1. WTi (P42/mmc): LDA average DOS within approximately ±0.2 eV of the Fermi level 1.101 states/eV per atom
2. hexagonal MoAs (P-6m2, No. 187): HISS average volume per atom 15.5 Å3/atom
3. zinc-blende AlN, +2% biaxial strain in the (001) plane, other dimensions held: TM total energy per atom referenced to zero strain 11.22 meV per atom, mean in-plane stress (negative in compression) 8.504 GPa
4. In6LuScO2 (Fm-3m): r2SCAN heat of formation -0.40 eV/atom
5. tetragonal Ag5Cu3 (P4/mmm, No. 123), +1.5% uniaxial strain along [110]: PBEsol average DOS within approximately ±0.2 eV of the Fermi level 0.279 states/eV per atom, total energy per atom referenced to zero strain 0.665 meV per atom, uniaxial stress σ (positive in tension) 0.855 GPa
6. tetragonal Hf3TaRh2 (P4/mmm, No. 123): HSE06 average volume per atom 18.1 Å3/atom
7. orthorhombic CaS2 (Immm, No. 71): MACE-MPA-0 (machine-learned potential) average volume per atom 23.7 Å3/atom
8. rhombohedral H4PbNCl3 (R3, No. 146), at 4 GPa: GW (G0W0 from PBE) computed energy band gap 3.85 eV
9. tetragonal VTi3C4 (I4/mmm, No. 139): HSE06 computed energy band gap 0.00 eV
10. orthorhombic SbNS2Cl6 (Immm, No. 71), at 0.5 GPa: PBEsol+D3 average volume per atom 23.8 Å3/atom [measured: SbNS2Cl6 (Immm) at ambient pressure: volume = 26.22 Å³/atom (diffraction)]
11. Ta7Ir (I4/mmm): r2SCAN lowest q = 0 optical phonon frequency ν_opt (minus sign if imaginary) 109.6 cm-1
12. triclinic Ga2In2TeS3Se2 (P1, No. 1): rev-vdW-DF2 average electron effective mass 0.16 m_e
13. tetragonal Hf2CrIn (P4/mmm, No. 123), +1.6% uniaxial strain along [100]: PBEsol (remark: doubtful: differences from other cells or methods may come from unequal k-meshes, smearings or other settings; without LO-TO splitting) highest Γ-point phonon frequency 206 cm-1
14. chalcopyrite AgAlSe2, at 1.5 GPa: GLLB-SC computed minimum direct energy gap 2.645 eV [measured: AgAlSe2 (I-42d) at ambient pressure: band gap = 2.7 eV (powder, diffuse reflectance)]
15. tetragonal Ga2AlP3 (I-4m2, No. 119): PET-OMat-S (machine-learned potential) isotropic average of the lattice thermal conductivity tensor at 300 K 41.14 W/mK, phonon thermal conductivity perpendicular to the c-axis at 300 K 44.89 W/mK, κ_l,avg (300 K, no isotope scattering) 42.30 W/mK
16. AlB4N3P2 (R3m): r2SCAN hole effective mass m_h* harmonically averaged over directions 0.376 m_e
17. orthorhombic MgTiAg4 (Cmmm, No. 65): r2SCAN average volume per atom 17.1 Å3/atom
18. tetragonal In3Ga2Al2P7 (I-4m2, No. 119): PBEsol transverse acoustic velocity v_T in polycrystalline form 3.170 km s⁻¹, Debye characteristic temperature from elastic data 373.1 K
19. orthorhombic Ba2In2O5 (Ima2, No. 46), -1% biaxial strain in the (001) plane: DD-PBE0+SOC computed energy band gap 2.88 eV [measured: Ba2In2O5 (Ima2): optical gap = 2.94 eV (at an unstated temperature, by diffuse reflectance spectroscopy, on a polycrystal)]
20. cubic ScRuNiIn (F-43m, No. 216): BLYP heat of formation -0.37 eV/atom
21. rhombohedral La2SnN (R-3m, No. 166): r2SCAN density 6.730 g/cm³, avg. NN distance r_NN 2.821 Å, a 3.779 Å, unit-cell edge length c 24.58 Å, average of the 3 shortest interatomic distances from the La site 2.616 Å
22. rhombohedral Ag2PbCdCl6 (R3, No. 146): LDA average volume per atom 23.4 Å3/atom
23. rhombohedral Ta2V3Re (R-3m, No. 166): PET-OMat-S (machine-learned potential) average volume per atom 15.5 Å3/atom
24. hexagonal LaSH (P-6m2, No. 187): LDA bulk elastic modulus 92 GPa